{"compound": "CrHfN₂", "space_group": "P-3m1", "method": "AM05", "remark": "doubtful: it includes the strain energy of another functional's geometry", "formation energy [eV/atom]": -0.88}
{"compound": "Al₄AsP₂Sb", "space_group": "Cm", "method": "PBEsol", "formation energy [eV/atom]": -0.39}
{"compound": "BaMnO₄Sr", "space_group": "Pna2₁", "method": "PBE+U", "volume [Å³/atom]": 16.9}
{"compound": "La3InC", "space_group": "Pm-3m", "method": "PBE", "calculated band gap [eV]": 0.00}
{"compound": "GeZrO3", "space_group": "Amm2", "method": "LDA", "remark": "without LO-TO splitting", "highest zone-center phonon frequency [cm-1]": 649}
{"compound": "MoTe₄W", "space_group": "P-6m2", "method": "rev-vdW-DF2", "lattice constant a [Å]": 3.549, "lattice constant c [Å]": 14.11, "density [g/cm³]": 8.527, "mean distance to the nearest neighbour [Å]": 2.741}
{"compound": "chalcopyrite MgSiN2", "space_group": "I-42d", "method": "PBEsol", "elastic constant C13 [GPa]": 155.2, "elastic constant C33 [GPa]": 193.9, "elastic constant C44 [GPa]": 168.1, "Poisson's ratio (Hill average)": 0.272, "longitudinal speed of sound in a polycrystal [km/s]": 9.874, "transverse speed of sound in a polycrystal [km/s]": 5.526, "lab value": "MgSiN2 (Pna21): Poisson's ratio = 0.246 (powder), longitudinal speed of sound = 10.33 km/s (polycrystal), transverse speed of sound = 5.99 km/s (polycrystal)"}
{"compound": "ScGa5N6", "space_group": "Cm", "method": "MACE-MPA-0 (machine-learned potential)", "shear modulus (Hill average) [GPa]": 83.54, "Young's modulus (Hill average) [GPa]": 211.5, "Poisson's ratio (Hill average)": 0.266, "longitudinal speed of sound in a polycrystal [km/s]": 6.919, "transverse speed of sound in a polycrystal [km/s]": 3.907, "elastic Debye temperature [K]": 563.9}
{"compound": "GST124 (GeSb₂Te₄)", "space_group": "R3m", "method": "r2SCAN+rVV10", "energy relative to the I-4m2 structure [meV/atom]": -103.5}
{"compound": "Ge₃Sn", "space_group": "P-4m2", "method": "GFN1-xTB (tight binding)", "bulk modulus [GPa]": 69}
{"compound": "Cd₂IP", "space_group": "P3m1", "method": "LDA", "formation energy [eV/atom]": -0.28}
{"compound": "Al₂O₆ScY", "space_group": "R32", "method": "MACE-MPA-0 (machine-learned potential)", "formation energy [eV/atom]": -3.36}
{"compound": "Co3Fe", "space_group": "Pm-3m", "method": "PBE", "density of states within about 0.2 eV of the Fermi level [states/eV per atom]": 1.058, "spin polarisation near the Fermi level [%]": -53.95, "largest spin moment on one atom [μB]": 2.530}
{"compound": "WReS4", "space_group": "P-6m2", "system": "at 4.5 GPa", "method": "rev-vdW-DF2", "volume [Å³/atom]": 16.5}
{"compound": "C₄Ge₃Pb", "space_group": "P3m1", "method": "rev-vdW-DF2", "volume [Å³/atom]": 16.8}
{"compound": "Ag₂AuSn", "space_group": "Pm", "method": "revPBE+D3(BJ)", "remark": "doubtful: it includes the strain energy of another functional's geometry", "formation energy [eV/atom]": -0.07}
{"compound": "C₂K₂Pt", "space_group": "P-3m1", "system": "(11-20)-plane biaxial strain: +4.5%", "method": "r²SCAN", "volume [Å³/atom]": 25.1}
{"compound": "BaFe₄P₄Zr", "space_group": "C2/m", "system": "(100)-plane biaxial strain: -1.6%", "method": "PBE", "density of states within about 0.2 eV of the Fermi level [states/eV per atom]": 0.652, "energy relative to the unstrained cell [meV/atom]": 2.365, "mean in-plane stress, positive in tension [GPa]": -1.093}
{"compound": "HfSe₈SnZr₂", "space_group": "I-4", "method": "MACE-MPA-0 (machine-learned potential)", "volume [Å³/atom]": 24.6}
{"compound": "tungsten trisulfide (WS₃)", "space_group": "Pm-3m", "method": "r²SCAN", "remark": "doubtful: it includes the strain energy of another functional's geometry", "energy relative to the P6/mmm structure [meV/atom]": 47.91}
{"compound": "germanium dichloride (GeCl₂)", "system": "isolated sheet", "method": "PBE", "lowest optical phonon at the zone centre (negative if imaginary) [cm⁻¹]": 56.42}
{"compound": "Ba₂O₆TiZr", "space_group": "Pmm2", "system": "(001)-plane biaxial strain: -1.5%", "method": "MACE-MPA-0 (machine-learned potential)", "energy relative to the unstrained cell [meV/atom]": 6.172, "mean in-plane stress, positive in tension [GPa]": -4.575}
{"compound": "CoF₆RbRh", "space_group": "Imma", "method": "PBE+U", "formation energy [eV/atom]": -2.36}
{"compound": "Al₂GaN₄Sc", "space_group": "P-42m", "method": "PET-OMat-S (machine-learned potential)", "formation energy [eV/atom]": -1.19}
{"compound": "sodium iron arsenide (NaFeAs)", "space_group": "P4/nmm", "system": "(001)-plane biaxial strain: +1.2%", "method": "optB88-vdW", "density of states within about 0.2 eV of the Fermi level [states/eV per atom]": 0.525, "energy relative to the unstrained cell [meV/atom]": 2.303, "mean in-plane stress, positive in tension [GPa]": 1.479}
{"compound": "HfSe₃TeZr", "system": "isolated sheet, under an in-plane biaxial strain of -0.5%", "method": "r²SCAN", "electron affinity [eV]": 4.99}
{"compound": "AgGeMg₂", "space_group": "F-43m", "method": "PBE+D3", "remark": "doubtful: it includes the strain energy of another functional's geometry", "formation energy [eV/atom]": -0.13}
{"compound": "Ge₂NbSi₂Ti₃", "space_group": "Pmmm", "method": "PBEsol", "density of states within about 0.2 eV of the Fermi level [states/eV per atom]": 0.609}
{"compound": "Nb₃O₈W", "space_group": "P2/m", "system": "at 20 GPa", "method": "PBE", "longest distance from O to its first shell of neighbours [Å]": 2.052, "change in volume [%]": -8.749}
{"compound": "F₁₂Mn₅Na", "space_group": "Cmmm", "method": "PBE+U", "volume [Å³/atom]": 13.6}
{"compound": "As₃GaIn₅P₃", "space_group": "P3m1", "method": "r²SCAN", "mean electron effective mass [m_e]": 0.05}
{"compound": "Br₃CsTi", "space_group": "P6₃/mmc", "system": "(0001)-plane biaxial strain: +1%", "method": "PBEsol", "remark": "doubtful: the k-mesh, or the interpolation on it, may be too coarse", "largest spin moment on one atom [μB]": 1.050}